HSE06 hybrid DFT run on triclinic Ag16ScGa15Se24S8 (P1) finished: enthalpy of formation = -0.63 eV per atom
the study of a defect in HSE06 (with r2SCAN's lattice and size correction) run on Lu3Ga5O12 garnet, Nb on the Lu site finished: HSE06 donor charge transition level below the conduction band minimum = 1.48 eV, distance of the deepest charge transition level from the closer band edge, calculated with HSE06 = 2.61 eV
r2SCAN meta-GGA run on trigonal Ti6Pb2O (P-3m1) finished: volume per atom = 16.6 A^3/atom
an optimally tuned hybrid (PBE-based, with a spin-orbit correction) run on rhombohedral Mg3MoO6 (R3) finished: calculated smallest vertical gap minus fundamental gap at the optimally tuned hybrid level = 0.16 eV
HSE06 hybrid DFT run on zinc-blende magnesium selenide (F-43m) finished: calculated E_g = 3.64 eV; vs experiment: band gap 4.0 eV (zincblende)
r2SCAN+rVV10 run on inverse perovskite Sc3AlN finished: enthalpy of formation = -1.23 eV per atom
r2SCAN meta-GGA run on orthorhombic BiMg2O2(PO4) (Cmcm), (130) slab finished: surface formation energy = 0.86 J m-2
vdW-DF3-opt2 run on trigonal Sb4AsTe7 (P-3m1) finished: enthalpy of formation = -0.06 eV per atom
r2SCAN meta-GGA run on C49 hafnium digermanide, (001) slab (remark: on (001), O next to Hf, H to Ge and Hf) finished: dissociation barrier of adsorbed H2O (r2SCAN) = 0.60 eV, transition-state (TS) energy for H2O splitting at the r2SCAN level = -0.45 eV, r2SCAN dissociative adsorption energy of H2O (adjacent fragments) = -1.26 eV
r2SCAN meta-GGA run on tetragonal Al2GeS (P-4m2) finished: net magnetization = 0.00 μB/atom
r2SCAN meta-GGA run on orthorhombic TiNbB2 (Amm2) finished: D_calc = 6.13 g/cc, energy above the lowest-energy combination of other phases = -1 meV atom⁻¹, cohesive energy = 6.73 eV per atom, electronic DOS g(E_F) = 0.40 per eV per atom
r2SCAN+rVV10 run on 2H-AuAlO2 finished: incompressibility = 201 GPa
r2SCAN meta-GGA run on cubic Cu3Ni4ZrO12 (Im-3) finished: enthalpy of formation = -1.29 eV per atom
r2SCAN+rVV10 run on triclinic CuC6N5H4 (P-1) finished: volume per atom = 10.0 A^3/atom; vs experiment: volume 10.60 Å³/atom (293 K, diffraction)
r2SCAN meta-GGA run on orthorhombic CaNiIn4 (Cmcm) finished: net magnetization = 0.00 μB/atom
r2SCAN meta-GGA run on LuGaGe2 (P4/mmm) finished: enthalpy of formation = -0.36 eV per atom